crystal; symmetry; theory; remark; top zone-centre optical mode [cm⁻¹]; lab value
Rb3Ba2W2O8(AsO4); P21/m; r2SCAN0; without LO-TO splitting; 990; -
La2Bi4O9; C2; r2SCANh; without LO-TO splitting; 610; -
TmY7Ac8O24; P1, #1; r2SCAN meta-GGA; without LO-TO splitting; 598; -
Ca7(CN2)3F8; R-3m; r2SCANh; without LO-TO splitting; 2236; -
CaDyTiNbO4N2; Pc; r2SCAN meta-GGA; without LO-TO splitting; 891; -
potassium metavanadate (KVO3); Pma2, #28; r2SCAN meta-GGA; without LO-TO splitting; 1006; -
lanthanum gadolinium oxide (LaGdO3); Pna2_1, #33; r2SCAN meta-GGA; without LO-TO splitting; 581; -
KYSnS4; P-1, #2; HSEsol; without LO-TO splitting; 321; -
wurtzite lithium fluoride; -; r2SCAN meta-GGA; without LO-TO splitting; 547; LiF (Fm-3m): highest zone-centre phonon 305.2 cm⁻¹
metaboric acid (HBO2); P2_1, #4; r2SCAN meta-GGA; without LO-TO splitting; 2929; -
GeB2As4O11; C2, #5; HSE06 hybrid DFT; without LO-TO splitting; 1438; -
Mg5Sn3(CN2)2N6; R-3m; r2SCAN meta-GGA; without LO-TO splitting; 2300; -